DFT results

KMn2(PO4)3 (P213) was studied in r²SCAN+U, where its cell volume per atom equals 12.1 A^3/atom.
rhombohedral SnNiP₂S₆ (R3) was studied in r²SCAN+rVV10, where its cell volume per atom equals 21.5 A^3/atom.
In the lab, AlCuS2 (I-42d) shows a volume of 18.38 Å³/atom (diffraction). chalcopyrite AlCuS₂ (I4̄2d) was studied in r²SCAN, where its cell volume per atom equals 18.4 A^3/atom.
orthorhombic NbAlBr₈ (Cmcm) was studied in r²SCAN+rVV10, where its cell volume per atom equals 31.6 A^3/atom.
Within r²SCAN+rVV10, trigonal Nb₁₅Ta₃BiSb₁₀Te₃₁ (P3m1) is found to have a cell volume per atom of 24.0 A^3/atom.
triclinic Hf₇N₈ (P1̄) was studied in r²SCAN, where its cell volume per atom equals 12.2 A^3/atom.
Within r²SCAN+rVV10, tetragonal IrLa₅As₄ (I4/m) is found to have a cell volume per atom of 28.6 A^3/atom.
orthorhombic IrRu₃Pt₂Mg₂O₁₆ (Imm2) was studied in r²SCAN, where its cell volume per atom equals 10.6 A^3/atom.